DFT results

* Ge₂CSe₆ [C222]: DFT-PBE V/N 31.0 Å³ per atom
* SiZrO4 [I-4m2], -2.4% biaxial strain in the (001) plane: rigid-ion Morse (force field) (remark: doubtful: it relaxed to a cell whose proportions differ from the given one's by over 8%) frequency of the lowest Γ-point optical mode (negative values denote imaginary frequencies) -71.77 1/cm
* Cd₂ReC₂ [Imm2]: MACE-MPA-0 (machine-learned potential) (remark: without LO-TO splitting) top zone-centre optical mode 524 1/cm
* Cu2InAlO4 [C2/m], +0.5% uniaxial strain along [100]: DFT-PBE (remark: doubtful) m_h* (harmonic average over directions) 3.017 m_0
* InGaN₂ [Cm], (010) plane strained biaxially by -2.25%, remaining dimensions unchanged: DFT-PBEsol m_h* (harmonic average over directions) 0.247 m_0, strain energy 16.93 meV per atom, mean in-plane stress (negative in compression) -9.223 GPa
* Sc3C2Cl [P-3m1]: DFT-PBEsol calculated E_g (direct) 0.381 eV
* VPtTe₄ [P2/m]: DFT-PBE N(E) within ~0.2 eV of E_F 0.563 states/eV per atom, spin polarisation near the Fermi level 43.49 %, maximum local spin moment 2.069 Bohr magnetons
* SnMgO₂ [P4mm]: r²SCAN+rVV10 calculated band gap 1.67 eV
* Si₃C₂ [Cm], +1.6% [010] uniaxial strain, lateral dimensions fixed: MEAM (force field) (remark: doubtful: it relaxed to a cell whose proportions differ from the given one's by over 8%) strain energy 5.279 meV per atom, uniaxial stress σ (positive in tension) 8.419 GPa
* SbVS₄ [P6₃/mmc], in the unit cell of SbVSe₄: vdW-DF-C09 net magnetization 0.17 Bohr magnetons per atom
* Au2CuIn3Sn6 [P3m1]: PBE+D3 (remark: doubtful: it includes the strain energy of another functional's geometry) heat of formation 0.00 eV per atom
* Na₂Zn₂O₃ [P2₁/c]: DFT-r2SCAN m_h* (harmonic average over directions) 0.765 m_0
* NdIr3B2 [P6/mmm]: MACE-MPA-0 (machine-learned potential) V/N 13.9 Å³ per atom
* SnTiSi₂O₈ [Cmmm]: HSEsol calculated band gap 3.51 eV
* NdMn₂Si₂ [I4/mmm], +1% [001] uniaxial strain: PET-OMat-S (machine-learned potential) V/N 16.5 Å³ per atom [lab value: unstrained NdMn2Si2 (I4/mmm): volume 16.80 Å³/atom (diffraction)]
* HfTi₂WN₄ [P3m1], at p = 4.5 GPa: DFT-PBE unit-cell edge length a 2.948 Å, c 10.78 Å, D_calc 10.52 g/cc, mean nearest-neighbour distance 2.130 Å, avg. NN distance at the W site (6 neighbors) 2.143 Å
* MgPbS₂ [P4/mmm]: revTPSS (remark: doubtful: it includes the strain energy of another functional's geometry) heat of formation -0.89 eV per atom
* In₃AlP₂As₂ [Cm]: DFT-r2SCAN calculated E_g (direct) 1.107 eV
* Sn₆SiO₈ [P6₃mc]: DFT-PBE V/N 19.1 Å³ per atom [lab value: volume 18.77 Å³/atom (diffraction)]
* Zn₂SeTe [R3m]: PBE0 calculated E_g (direct) 2.170 eV [lab value: ZnSe0.5Te0.5 (alloy, F-43m): band gap 2.12 eV]
* TaNbCN [P4/mmm], +1.2% biaxial strain in the (100) plane: WC N(E) within ~0.2 eV of E_F 0.406 states/eV per atom, Fermi velocity averaged over the Fermi surface 8.276 10⁵ m/s
* RuPtIr4Si6 [I-42m], on the lattice of RuPtNi4Si6: DFT (LDA) mean nearest-neighbour distance 2.314 Å, avg. NN distance at the Ir site (8 neighbors) 2.342 Å
* Sn₂PBr [Amm2], at p = 1.5 GPa: rVV10 (remark: doubtful) N(E) within ~0.2 eV of E_F 0.061 states/eV per atom
* MoWTe4 [P-6m2]: revTPSS CBM effective mass 0.44 m_0
* rock-salt CsCl: GW (G₀W₀@LDA) calculated E_g (direct) 7.724 eV [lab value: CsCl (Pm-3m): band gap 8.3 eV]
* TaNbCo₄ [P6̄m2], (0001) biaxial strain, ε = +1.2%: SevenNet-0 (machine-learned potential) V/N 12.9 Å³ per atom
* BaSnF4 [P21]: DFT-PBEsol calculated E_g (direct) 4.218 eV
* Mn₃Ag₂Cu₅ [P4/mmm]: DFT-PBEsol net magnetization 1.09 Bohr magnetons per atom
* Sr₂TiSnO₆ [I4/m], at p = 6 GPa: DFT-r2SCAN unit-cell edge length a 5.542 Å, c 7.970 Å, D_calc 5.939 g/cc, mean nearest-neighbour distance 2.079 Å
* rutile MgF2 [P42/mnm]: DFT-PBEsol polycrystalline shear modulus in the Voigt-Reuss-Hill approximation 50.60 GPa, polycrystalline Young's modulus (Hill) 129.8 GPa, C11 133.8 GPa, C12 90.12 GPa, C13 63.86 GPa [lab value: shear modulus 53.9 GPa, Young's modulus 114 GPa (polycrystal, hot-pressed), C11 137 GPa (tetragonal, single crystal, 298 K), C12 89.5 GPa (sellaite, single crystal), C13 63.5 GPa (298 K, ultrasonic pulse superposition)]
* ZrNBr [Pmmn], in the unit cell of ZrNI: PBE0@PBE calculated band gap 3.72 eV
* Rb2Sr8Si3S5 [Fmm2]: DFT-PBEsol (remark: doubtful: it includes the strain energy of another functional's geometry) heat of formation -0.96 eV per atom